crystal & space group & case & experiment & method & remark & result \\
\hline
Cs2KSnOF5 & I4mm & -2.4% uniaxial strain along [110] & - & HSE12 & - & calculated band gap 5.25 eV \\
Mg6SeS2Te3 & P31m & (0001) plane strained biaxially by +1% & - & r2SCAN & - & volume 28.7 Å³/atom \\
Co2ZrSi2 & I4/mmm & [100] axis strained uniaxially by -1% & - & PET-OMat-S (machine-learned potential) & - & energy relative to the unstrained cell 0.930 meV/atom; uniaxial stress, positive in tension -2.163 GPa \\
Li2Al2SiS6 & Cc & - & - & r2SCANh & - & calculated band gap 4.09 eV \\
Nb2AuC & P63/mmc & (11-20) plane strained biaxially by +3% & - & r2SCAN & - & density of states within about 0.2 eV of the Fermi level 0.515 states/eV per atom; energy relative to the unstrained cell 26.42 meV/atom; mean in-plane stress, positive in tension 9.257 GPa \\
InAlO3 & R3c & (10-10) plane strained biaxially by -3% & - & r2SCAN & - & volume 9.8 Å³/atom \\
Mn2CrIr2CuGa2 & P-4m2 & - & - & r2SCAN & doubtful: it includes the strain energy of another functional's geometry & energy of formation -0.26 eV/atom \\
Sc2FeVO6 & R3 & -0.8% biaxial strain in the (0001) plane & - & PBEsol & doubtful & density of states within about 0.2 eV of the Fermi level 0.379 states/eV per atom; spin polarisation near the Fermi level -100 %; largest spin moment on one atom 3.437 μB; energy relative to the unstrained cell 1.476 meV/atom; mean in-plane stress, positive in tension -2.919 GPa \\
O1-nickel(IV) oxide & P-3m1 & [1-100] axis strained uniaxially by +0.8% & - & HSE06+D3 & - & lattice constant a 2.776 Å; density 4.950 g/cm³; mean distance to the nearest neighbour 1.847 Å; shortest distance from Ni to its first shell of neighbours 1.847 Å; longest distance from Ni to its first shell of neighbours 1.852 Å; mean transverse strain -0.115 % \\
TaMoAuAl5 & Pmm2 & (100) plane strained biaxially by +0.5% & - & TM & - & density of states within about 0.2 eV of the Fermi level 0.297 states/eV per atom \\
CsPbInCl6 & P312 & - & - & HSE06 & - & calculated band gap 4.62 eV \\
Sn7S2Se2Te3 & C2/m & -3% uniaxial strain along [100] & - & PET-OMAD-S (machine-learned potential) & - & energy relative to the unstrained cell 5.935 meV/atom; uniaxial stress, positive in tension -2.323 GPa \\
CdBi2O6 & C2/m & - & - & HSE06 & - & calculated band gap 0.00 eV \\
PbSi4C5 & Cm & - & - & GFN1-xTB (tight binding) & - & volume 12.2 Å³/atom \\
LiCa2AgCl6 & R3 & - & - & PET-MAD-S 1.6 (machine-learned potential) & - & shear modulus (Hill average) 11.48 GPa; Young's modulus (Hill average) 30.83 GPa; elastic constant C11 47.00 GPa; elastic constant C12 26.00 GPa; elastic constant C13 25.73 GPa; elastic constant C33 45.90 GPa \\
Mn2IrCo2PdGa2 & P-4m2 & external pressure of 8 GPa & - & LAK & - & net moment 1.20 μB/atom \\
rhodochrosite (manganous carbonate) & R-3c & [0001] axis strained uniaxially by -2% & unstrained MnCO3 (R-3c): volume = 10.29 Å³/atom (295 K, diffraction) & r2SCAN & - & volume 10.1 Å³/atom \\
RbKHgTe & F-43m & - & - & PET-MAD-S 1.6 (machine-learned potential) & - & shear modulus (Hill average) 8.59 GPa; Young's modulus (Hill average) 21.76 GPa; elastic constant C11 23.23 GPa; elastic constant C12 11.60 GPa; elastic constant C44 11.16 GPa; Poisson's ratio (Hill average) 0.266 \\
TiNi2Ga & P4/mmm & - & TiNi2Ga (Fm-3m): volume = 12.71 Å³/atom (diffraction) & PBEsol & - & volume 12.6 Å³/atom \\
CoPtFe6 & P-6m2 & - & - & r2SCAN+rVV10 & not the ground state & energy of formation 0.00 eV/atom \\
V2CrRh5 & Amm2 & Amm2 order with 100% unlike pairs & - & PBEsol & not the ground state & net moment 0.23 μB/atom \\
C5H8NO3PS & P21/c & at 4.5 GPa & C5H8NO3PS (P21/c) at ambient pressure: volume = 10.47 Å³/atom (180 K, diffraction) & MACE-MPA-0+D3(BJ) (machine-learned potential) & doubtful: it relaxed to a cell whose proportions differ from the given one's by over 8% & volume 8.9 Å³/atom \\
Hf4FeIr3 & I4/mmm & - & - & rev-vdW-DF2 & doubtful: it includes the strain energy of another functional's geometry & energy of formation -0.80 eV/atom \\
Ir6LiAl5 & Cmmm & - & - & r2SCAN & - & density 13.61 g/cm³; mean distance to the nearest neighbour 2.559 Å; lattice constant a 4.203 Å; lattice constant b 12.61 Å; lattice constant c 5.968 Å; mean distance from the Li site to its 8 nearest neighbours 2.583 Å \\